Calculated properties

At the HSE06@PBE level, GaInAl2N4 in P4/mmm shows a calculated energy band gap of 2.38 eV.
At the PBE level, cubic SrTiO3 in Pm-3m (+0.8% uniaxial strain along [111]) shows a calculated energy band gap of 1.75 eV. As measured, unstrained SrTiO3 (cubic perovskite, Pm-3m) has a band gap of 3.3 eV (indirect, approximate).
According to r2SCAN, Hf<sub>2</sub>CTa in No. 44 has a density ρ of 13.78 g/cm3, a mean NN distance of 2.301 angstrom, a lattice parameter a of 3.069 angstrom, a b-axis length of 8.166 angstrom, a c-axis length of 5.289 angstrom and a mean distance between the tantalum site and the 2 closest atoms of 2.164 angstrom.
At the BLYP level, ZrRuN<sub>2</sub> in No. 166 ([0001]–[1-100] shear strain: +2.4%) (remark: without LO-TO splitting) shows a maximum zone-center phonon frequency (no LO-TO splitting) of 565 cm⁻¹.
At the PET-OMat-S (machine-learned potential) level, Mo<sub>2</sub>ZrTiN<sub>4</sub> in No. 25 (remark: without LO-TO splitting) shows a maximum zone-center phonon frequency (no LO-TO splitting) of 615 cm⁻¹.
According to PBE, Ba<sub>2</sub>SrTi<sub>3</sub>O<sub>9</sub> in No. 65 has an atomic volume of 12.7 Å³ per atom.
According to PBE, SiC (silicon carbide) in No. 156 (-0.75% (0001) biaxial strain) (remark: without LO-TO splitting) has a maximum zone-center phonon frequency (no LO-TO splitting) of 916 cm⁻¹. When unstrained SiC (3C (zinc blende), F-43m) is measured, the highest zone-centre phonon is 797.5 cm⁻¹ (292 K, FTIR reflectance).
According to PET-OMat-S (machine-learned potential), cubic zinc telluride has an atomic volume of 29.5 Å³ per atom. As measured, it has a volume of 28.08 Å³/atom (diffraction).
At the PET-OMAD-S (machine-learned potential) level, Ba<sub>4</sub>BiAs in No. 63 shows a formation enthalpy of -0.79 eV/atom.
According to PBEsol, Mo<sub>2</sub>SbS<sub>2</sub> in No. 11 (under biaxial strain of -3% in the (001) plane, other dimensions fixed) has a mean NN distance of 2.417 angstrom, a minimum first-shell distance around S of 2.324 angstrom and a maximum distance from S to its first-shell neighbors of 2.508 angstrom.
At the PET-OMat-S (machine-learned potential) level, FeGa<sub>3</sub> (iron trigallide) in No. 136 (+1.2% (001) biaxial strain) shows a strain-induced change in total energy of 2.524 meV atom⁻¹ and a mean in-plane normal stress in the tension-positive convention of 2.081 GPa.
According to HSE03, GeSi<sub>2</sub>N<sub>4</sub> in No. 160 (+1.5% strain applied along the [0001] axis) has a calculated energy band gap of 3.52 eV.
According to r2SCAN+rVV10, a sheet of MnC2N2S2 (remark: doubtful) has a density of states N(E) averaged over approximately E<sub>F</sub> ± 0.2 eV of 0.095 states/eV per atom and a spin polarization around the Fermi energy of -100 %.
At the r2SCAN level, Hf<sub>3</sub>Ti<sub>3</sub>Al<sub>6</sub>C<sub>10</sub> in No. 164 (remark: doubtful: it includes the strain energy of another functional's geometry) shows a formation enthalpy of -0.72 eV/atom.
At the PBE level, YScAlN<sub>3</sub> in No. 8 shows an average electron effective mass of 0.24 m_e.
According to PBE, Au<sub>7</sub>In<sub>3</sub>Sn<sub>2</sub>Bi<sub>3</sub> in No. 156 (-1.5% (0001) biaxial strain) (remark: doubtful) has a maximum distance from Au to its first-shell neighbors of 3.433 angstrom.
According to LDA, In<sub>2</sub>PAs in No. 115 (+1% (100) biaxial strain) has a c-axis length of 5.989 angstrom, a density ρ of 5.266 g/cm3, a mean NN distance of 2.565 angstrom, a minimum first-shell distance around In of 2.548 angstrom, a maximum distance from In to its first-shell neighbors of 2.613 angstrom and an out-of-plane strain normal to (100) of -0.690 %.
According to PBEsol, an atomically thin sheet of CdCl<sub>2</sub> (cadmium chloride) (remark: doubtful) has a harmonic mean of the directional hole effective masses of 1.048 m_e.
According to LDA, ZrTi<sub>2</sub>GeO<sub>8</sub> in No. 8 ([100]–[010] shear strain: +3%) has a mean NN distance of 1.904 angstrom, a minimum first-shell distance around O of 1.837 angstrom and a maximum distance from O to its first-shell neighbors of 2.134 angstrom.
According to PBE, InGaAlSb<sub>3</sub> in No. 156 (remark: without LO-TO splitting) has a maximum zone-center phonon frequency (no LO-TO splitting) of 302 cm⁻¹.
According to r2SCAN+D3(BJ), ScSbSeTe<sub>2</sub> in No. 11 (-1.5% (001) biaxial strain) has a harmonic mean of the directional hole effective masses of 0.515 m_e, a strain-induced change in total energy of 3.506 meV atom⁻¹ and a mean in-plane normal stress in the tension-positive convention of -1.233 GPa.
According to WC, Ni<sub>7</sub>Si<sub>4</sub> in No. 187 has a density of states N(E) averaged over approximately E<sub>F</sub> ± 0.4 eV of 0.502 states/eV per atom.
According to HSE06, an atomically thin sheet of Mo<sub>2</sub>SeTe<sub>3</sub> (uniaxial strain ε<sub>yy</sub> = +1%, y in-plane and ⊥ shortest lattice vector) (remark: doubtful) has a conduction band minimum below the vacuum level of 3.45 eV.
According to PBEsol, Y<sub>2</sub>TaNbO<sub>8</sub> in No. 5 (+2% (001) biaxial strain) has a calculated energy band gap of 3.67 eV.
According to PBEsol, ReMoO<sub>6</sub> in No. 99 has a density ρ of 5.812 g/cm3 and a mean NN distance of 1.841 angstrom.
According to SevenNet-0+D3(BJ) (machine-learned potential), GeSi3O8 in P312 has an atomic volume of 16.1 Å³ per atom.
At the HSE06@PBE level, Sn<sub>2</sub>PtS<sub>5</sub>Se in No. 8 (+1% (100) biaxial strain) shows a calculated E<sub>g</sub>^dir of 1.696 eV.
According to HSE06@PBE, an atomically thin sheet of ZrSSe has a conduction band minimum below the vacuum level of 4.74 eV.
At the GFN1-xTB (tight binding) level, Ga<sub>5</sub>AlN<sub>6</sub> in No. 156 shows an atomic volume of 12.9 Å³ per atom.
At the PBE level, an atomically thin sheet of WS<sub>2</sub> (tungsten disulfide) shows a calculated E<sub>g</sub>^dir of 1.831 eV.
According to HSE06@PBE, YNbO4 in Cmmm (at 12 GPa) has a calculated E<sub>g</sub>^dir of 4.586 eV. Experiment gives YNbO4 (C2/c) an optical gap of 4.4 eV (at an unstated temperature, from Tauc plots of transmittance, on a single crystal).
At the LDA level, AuO<sub>2</sub> (gold dioxide) in No. 225 shows an atomic volume of 11.1 Å³ per atom.